| Compound | Symmetry | Case | Theory | Formation energy [eV/atom] | lab value |
|---|---|---|---|---|---|
| hexagonal ZnHgSr | P6_3/mmc | - | r²SCAN | -0.4 | - |
| monoclinic Be2CaF6 | P2 | - | r²SCAN | -3.7 | - |
| double perovskite CrFeLa2O6 | P2_1/c | - | r2SCAN+U | -3.0 | - |
| orthorhombic PdBaKAs | Pnma | - | r²SCAN | -0.8 | - |
| tetragonal FeTi4Si3 | I4/mcm | ISPIN = 1 | r²SCAN | -0.7 | - |
| monoclinic Ta2HgS6 | C2/m | - | r²SCAN | -0.9 | - |
| hexagonal Al2La2I | P6_3/mmc | - | GGA-PBE | -0.8 | - |
| Nb3Mn10Fe2B4 | Immm | - | r²SCAN | -0.3 | - |
| orthorhombic RuSr2H4 | Cmcm | - | r2SCANh | -0.5 | - |
| rhombohedral Al2Fe15Th2 | R-3m | - | r²SCAN | 0.0 | - |
| KTi2Cl6 | P-31m | - | rev-vdW-DF2 | -1.8 | - |
| trigonal ReMoVB6 | P3m1 | - | r²SCAN | -0.5 | - |
| monoclinic MgPbBr4 | C2/m | - | r2SCAN+rVV10 | -1.3 | - |
| rhombohedral ReCrCa2O6 | R-3 | - | r2SCAN+rVV10 | -2.6 | - |
| orthorhombic GeVCl4 | I2_12_12_1 | - | r2SCAN+U | -1.2 | - |
| monoclinic GaNaSi2O6 | P2 | ISPIN = 1 | r²SCAN | -2.6 | - |
| ScTi2B2N2 | R-3m | - | GGA-PBE | -1.5 | - |
| rhombohedral MnNiO3 | R3c | - | r2SCAN+U | -1.6 | - |
| monoclinic ordered BeBr0.5Cl1.5 | Pc | - | HSE | -1.4 | - |
| tetragonal TiIn3Cl2F4 | P4/mmm | - | r2SCAN+U | -2.2 | - |
| hexagonal Sn2Mn2K3 | P6/mmm | - | r²SCAN | 0.3 | - |
| tetragonal CoW | P4/mmm | - | r²SCAN | 0.1 | - |
| orthorhombic titanium(III) oxyfluoride (TiOF) | Pmmn | - | r²SCAN | -3.3 | - |
| ErVO4 | I41/a | - | GGA-PBE | -3.0 | - |
| cubic PbCe3B | Pm-3m | - | r²SCAN | -0.4 | - |
| Nb2Au | I4/mmm | - | r²SCAN | 0.0 | - |
| triclinic AgK2BSe4 | P-1 | - | r2SCAN+rVV10 | -0.7 | - |
| TiGeO3 | C2/m | - | GGA-PBE | -2.3 | - |
| tetragonal MgSrO2 | P4/nmm | - | HSE | -2.7 | - |
| AlB2-type niobium diboride | P6/mmm | - | r²SCAN | -0.8 | formation enthalpy = -247 kJ/mol, or -0.854 eV/atom (298 K, oxygen bomb calorimetry) |
| hexagonal ZnNaN | P-6m2 | - | r²SCAN | -0.1 | - |
| orthorhombic VNiCdO4 | Imma | - | r²SCAN | -1.8 | - |